First-principles data

formula	space group	measured	functional	remark	result
Mn2O3 (manganese sesquioxide)	Pmma	Mn2O3 (ζ, perovskite, P-1): band gap = 0.45 eV (direct)	DFT-r2SCAN	-	calculated electronic band gap 0.00 eV
Zr2Si (dizirconium silicide)	I4/mmm	Zr2Si (tetragonal, I4/mcm): density = 5.99 g/cm³ (theoretical density)	DFT-r2SCAN	-	mass density 5.98 g/cm3; cohesive energy per atom 6.08 eV per atom; DOS at the Fermi level 0.54 per eV per atom
SrZnSi2N4	P6322	-	DFT-r2SCAN	-	mass density 4.14 g/cm3; energy relative to the most stable decomposition products 5 meV per atom; cohesive energy per atom 5.14 eV per atom
BaBeSn2S6	P1	-	r2SCAN+rVV10	-	cell volume per atom 24.1 A^3/atom
Pb2AuReO6	P-1	-	DFT-r2SCAN	-	cell volume per atom 18.8 A^3/atom
Ta4O5	Cmmm	-	DFT-r2SCAN	-	total magnetic moment per atom 0.00 μB per atom
Ba2SmMoO6	Fm-3m	-	DFT-PBE	-	mass density 6.56 g/cm3; energy relative to the most stable decomposition products -1 meV per atom; DOS at the Fermi level 0.33 per eV per atom
As2O3	P1	As2O3 (P21/c): formation enthalpy = -654.7 kJ/mol (298.15 K, critical compilation of thermochemical measurements)	r2SCAN+D4	-	heat of formation -1.26 eV per atom
LiMn3FeF10	C2	-	DFT-PBE	-	mass density 3.70 g/cm3; energy relative to the most stable decomposition products 42 meV per atom; cohesive energy per atom 4.35 eV per atom
AlCrVTe4	Pmc21	-	DFT-r2SCAN	the magnetic order is undecided	largest site-resolved magnetic moment 3.20 μB; magnetization 0.18 T; FM stabilisation energy against the most favourable competing order -12.1 meV per magnetic atom
Al2Se3 (aluminium selenide)	Cmc21	Al2Se3 (wurtzite, P63mc): band gap = 3.1 eV (298 K)	HSEsol	-	calculated electronic band gap 3.38 eV
ThAu2	P6/mmm	-	DFT-PBE	-	mass density 15.08 g/cm3; energy relative to the most stable decomposition products -53 meV per atom; cohesive energy per atom 4.86 eV per atom; DOS at the Fermi level 0.56 per eV per atom
TlBa4Cu3O8	I4/mmm	-	r2SCANh	-	largest site-resolved magnetic moment 0.56 μB; magnetization 0.00 T
Y3Sn	Pm-3m	-	DFT-PBE	-	heat of formation -0.41 eV per atom
SrCaMg2Si2	Pmc21	-	DFT-r2SCAN	-	heat of formation -0.48 eV per atom
CaLu2SnO6	P-1	-	DFT-PBE	-	calculated electronic band gap 3.25 eV
LaScTeO6	P312	-	DFT-HSE06	-	total magnetic moment per atom 0.00 μB per atom
Ba2MnTeO6	Fm-3m	ordered moment = 4.34 μB (for Mn, 2.1 K, neutron powder diffraction)	r2SCAN+U	-	largest site-resolved magnetic moment 4.22 μB; magnetization 0.00 T; FM stabilisation energy against the most favourable competing order -31 meV per magnetic atom
HfCoAs2	P-3m1	-	r2SCAN with spin-orbit coupling in second variation	-	orbital moment m_L of the most magnetic atom calculated with r²SCAN 0.067 μB
EuBi2O4Cl	P4/mmm	-	r2SCAN+rVV10	-	calculated direct gap E_g^dir 0.79 eV
Zn2PI	I-42d	-	HSEsol	-	total magnetic moment per atom 0.00 μB per atom
FeCO3 (ferrous carbonate)	C2/c	FeCO3 (siderite, R-3c): formation enthalpy = -178.7 kcal/mol (298 K)	r2SCAN+U+rVV10	-	heat of formation -1.60 eV per atom
HgFe2OF5	I-4m2	-	r2SCAN+U	-	heat of formation -2.20 eV per atom
MnSbF8	P21	-	r2SCAN+U+rVV10	-	heat of formation -2.55 eV per atom